{"compound": "tetragonal Ba2BiNbO6", "space_group": "No. 123", "method": "optB86b-vdW", "DOS within ~0.2 eV of EF [states/eV per atom]": 0.119}
{"compound": "calcite-type VBO3", "system": "(0001)-plane biaxial strain: +2.4%, cell clamped out of plane", "method": "PET-OMat-S (machine-learned potential)", "total energy per atom referenced to zero strain [meV/atom]": 16.57, "direction-averaged in-plane stress σip (positive for tension) [GPa]": 11.20}
{"compound": "trigonal Ga3ScAl2N6", "space_group": "No. 157", "system": "biaxially strained by +1% in the (0001) plane", "method": "SCAN", "harmonic mean of the directional hole effective masses [m_0]": 1.034}
{"compound": "InGaS2", "space_group": "P-6m2", "method": "HSE06@PBE", "computed band gap [eV]": 1.77}
{"compound": "rhombohedral NiFe", "space_group": "No. 166", "method": "revPBE", "net magnetic moment μ [μ_B/atom]": 1.68, "measured": "NiFe (alloy, Fm-3m): saturation moment per atom = 1.64 μB (magnetic induction)"}
{"compound": "monoclinic NbWTi2O8", "space_group": "No. 8", "system": "biaxially strained by -0.5% in the (001) plane", "method": "WC", "DOS within ~0.4 eV of EF [states/eV per atom]": 0.208}
{"compound": "C54 TiSi2", "space_group": "No. 70", "method": "WC", "volume per atom [Å³/atom]": 13.9, "measured": "volume = 14.14 Å³/atom (diffraction)"}
{"compound": "Pb5SnS4Se2", "space_group": "C2/m", "method": "rSCAN", "remark": "doubtful: it includes the strain energy of another functional's geometry", "formation energy from the elements [eV per atom]": -0.62}
{"compound": "AlAs", "system": "biaxially strained by -0.5% in the (001) plane", "method": "CHGNet 0.3.0 (machine-learned potential)", "lowest q = 0 optical phonon frequency ν_opt (minus sign if imaginary) [1/cm]": 182.1}
{"compound": "monoclinic CoNi3GeSi3", "space_group": "No. 6", "system": "P = 6 GPa", "method": "r2SCAN+rVV10", "DOS within ~0.2 eV of EF [states/eV per atom]": 0.247}
{"compound": "wurtzite MgTe", "system": "(0001)-plane biaxial strain: +1%, cell clamped out of plane", "method": "PET-OMat-S (machine-learned potential)", "total energy per atom referenced to zero strain [meV/atom]": 1.662, "direction-averaged in-plane stress σip (positive for tension) [GPa]": 0.758}
{"compound": "monoclinic TiMoN2O2", "space_group": "No. 12", "system": "(010)-plane biaxial strain: +1%, cell clamped out of plane", "method": "PBE", "CBM effective mass [m_0]": 0.97}
{"compound": "L10 TiGa", "space_group": "P4/mmm", "method": "rSCAN", "volume per atom [Å³/atom]": 15.4}
{"compound": "WReSSe3", "system": "freestanding sheet", "method": "RPBE+SOC", "DOS within ~0.2 eV of EF [states/eV per atom]": 0.409}
{"compound": "Si3Ge2Sn", "space_group": "Imm2", "method": "PBEsol", "compression modulus [GPa]": 73}
{"compound": "hexagonal TaSiC2", "space_group": "No. 186", "method": "MACE-MPA-0 (machine-learned potential)", "compression modulus [GPa]": 165}